Simulation summary

HSE06@PBE gives HfZrGe2O8 (I-4) a computed widest band gap in the vicinity of the Fermi level of 5.897 eV and a computed E_gap (HOMO-LUMO) of 5.897 eV. Measurements on PbSe0.5Te0.5 (alloy, Fm-3m) find a band gap of 0.3 eV (300 K, optical gap). HSE03 predicts that Pb2SeTe (P4mm) has a computed widest band gap in the vicinity of the Fermi level of 0.689 eV and a computed E_gap (HOMO-LUMO) of 0.689 eV. GGA-PBEsol gives As substituting for S (next to 3 Hg and 1 Zn) in MgHgZn2S4 (P3m1) (1 in 16) (remark: doubtful: the moment doesn't fit the electron count, so bands are partly filled on this k-mesh) a computed widest band gap in the vicinity of the Fermi level of 0.286 eV and a computed E_gap (HOMO-LUMO) of 0.000 eV. HSE gives a neutral In vacancy (site 3 of 4) in In₂GaN₃ (P3m1) (cell size N_atoms = 36) (remark: doubtful) a computed widest band gap in the vicinity of the Fermi level of 0.423 eV and a total spin magnetic moment of the cell of 3 μ_B. In experiments on BiTeCl (P63mc), the band gap is 0.77 eV (an absorption edge that doping may raise slightly, at 5 K, by infrared transmission, on thin flakes). PBE0 gives BiTeCl (P63mc) a computed widest band gap in the vicinity of the Fermi level of 2.398 eV and a computed E_gap (HOMO-LUMO) of 2.398 eV. HSE06@PBE predicts that a neutral interstitial H atom in Pb₂MoWO₈ (I4̄) (cell size N_atoms = 24) (remark: doubtful) has a computed widest band gap in the vicinity of the Fermi level of 1.882 eV. HSE06@PBE predicts that WMoTe4 (P-6m2) (under -1.5% of biaxial strain in the (0001) plane) has a computed widest band gap in the vicinity of the Fermi level of 1.010 eV and a computed E_gap (HOMO-LUMO) of 1.010 eV. In experiments on Sr2GaSbO6 (I4/m), the band gap is 3.83 eV (B-site ordered tetragonal double perovskite, powder, 300 K, diffuse reflectance). HSE06@PBE gives tetragonal double perovskite Sr₂GaSbO₆ a computed widest band gap in the vicinity of the Fermi level of 3.098 eV and a computed E_gap (HOMO-LUMO) of 3.098 eV. Measurements on undoped ZnGeN2 (Pna21) find a band gap of 3.2 eV. GGA-PBEsol predicts that a neutral N vacancy (next to 1 Ge and 3 Zn) in ZnGeN₂ (R3m) (cell size N_atoms = 28) has a computed widest band gap in the vicinity of the Fermi level of 0.703 eV and a computed E_gap (HOMO-LUMO) of 0.000 eV. PBE0@PBE gives Ga₆PAs₅ (P3m1) a computed widest band gap in the vicinity of the Fermi level of 2.066 eV and a computed E_gap (HOMO-LUMO) of 2.066 eV. GGA-PBE gives a neutral Hf-on-Ti antisite defect (site 2 of 2) in HfTi₃O₈ (P4̄m2) (cell size N_atoms = 48) a computed widest band gap in the vicinity of the Fermi level of 2.181 eV and a computed E_gap (HOMO-LUMO) of 2.181 eV. Measurements on InGaZnO4 (R-3m) find a band gap of 3.5 eV (single crystal). PBE+D3(BJ) predicts that InGaZnO4 (R3m) has a computed widest band gap in the vicinity of the Fermi level of 1.224 eV and a computed E_gap (HOMO-LUMO) of 1.224 eV. Experimentally, undoped SiC (2H, P63mc) has a band gap of 3.2 eV. TPSS gives an Al-for-Si substitution in 2H-SiC (P6₃mc) (biaxial ε∥ = -0.5% on (0001), 25% Al) (remark: doubtful: the cells may be in different spin or electronic states, so their differences needn't come from the stated change) a computed widest band gap in the vicinity of the Fermi level of 1.421 eV. r2SCANh gives a neutral O vacancy (site 2 of 2) in ScGe₂NbO₈ (I4̄) (cell size N_atoms = 24) a computed widest band gap in the vicinity of the Fermi level of 2.853 eV and a computed E_gap (HOMO-LUMO) of 2.853 eV. DFT-LDA predicts that Mo₂SSeTe₂ (P3m1) has a computed widest band gap in the vicinity of the Fermi level of 0.289 eV and a computed E_gap (HOMO-LUMO) of 0.289 eV. Experiment gives undoped BaTiO3 (phase not stated) a band gap of 3.41 eV (polycrystal, thermal gap extrapolated to 0 K from high-temperature redox enthalpies, high-temperature equilibrium conductivity). GGA-PBE gives a vanadium-for-Ti substitution in BaTiO₃ (Amm2) (on 1 of 6 sublattice sites) a computed widest band gap in the vicinity of the Fermi level of 1.221 eV and a computed E_gap (HOMO-LUMO) of 0.026 eV.